Simulation summary

* L12 VRh3, (111) in-plane biaxial strain of +0.8%: TM volume 13.6 Å³ per atom [observed: unstrained VRh3 (Pm-3m): volume = 13.66 Å³/atom (diffraction)]
* NpF3 [P63/mmc]: PBEsol+SOC largest spin moment on one atom 3.659 μB, largest orbital moment on one atom, in size 4.123 μB
* NaBrF2 [R-3m], -3.6% biaxial strain in the (0001) plane: DD-RSH-CAM theoretical smallest direct gap 5.629 eV, median energy of the optical transitions 14.53 eV
* Ti2NbNi3Cu3Al3 [Imm2], at 5 GPa: r²SCAN longest distance from Ti to its first shell of neighbours 2.544 Å, change in volume -2.716 %
* MgIn2HfO6 [R-3], -1.5% [1-100] uniaxial strain: r²SCAN theoretical smallest direct gap 3.254 eV
* ordered MgS0.25Te0.75 [P3m1]: HSE theoretical band gap 2.70 eV
* TiSi [Cmmm]: GGA-PBEsol volume 14.2 Å³ per atom
* Ti5Mo4Ni [P4/mmm]: EAM (force field) shear modulus (Hill average) 75.09 GPa, Young's modulus (Hill average) 195.0 GPa, elastic constant C11 242.1 GPa, elastic constant C12 126.0 GPa, elastic constant C13 125.6 GPa, elastic constant C33 214.0 GPa
* Hg3ZnS3Te [Pm]: PBEsol+D3(BJ) formation energy -0.28 eV per atom
* Ag2CuIn [P4/mmm]: MACE-MPA-0 (machine-learned potential) elastic constant C44 27.43 GPa, Poisson's ratio (Hill average) 0.375, longitudinal speed of sound in a polycrystal 3.418 km/s, transverse speed of sound in a polycrystal 1.527 km/s, elastic Debye temperature 197.6 K
* Co4Cu3 [I4/mmm], -3% uniaxial strain along [100]: HSE (remark: doubtful: the cells may be in different spin or electronic states, so their differences needn't come from the stated change) density of states within about 0.2 eV of the Fermi level 0.264 states/eV per atom, spin polarisation near the Fermi level -28.65 %, largest spin moment on one atom 2.049 μB
* Ba3HfTiMnO9 [P3m1]: PBEsol+DMFT largest lasting moment of a d shell in the paramagnet 2.985 μB, largest instantaneous moment of a d shell 3.188 μB
* ZrSiS4 [I41/amd], at a pressure of 1 GPa: evGW0@r²SCAN theoretical band gap 2.78 eV
* AgZnCdTlS4 [C2]: HSE lattice constant a 8.202 Å, lattice constant b 11.44 Å, lattice constant c 5.801 Å, density 5.333 g/cm³, mean distance to the nearest neighbour 2.433 Å
* Hf8Ru3Pd [P4/mmm]: HSE03 density of states within about 0.4 eV of the Fermi level 0.747 states/eV per atom
* La2MnZnAs2S2 [P-4m2]: TM net magnetic moment 0.00 μB per atom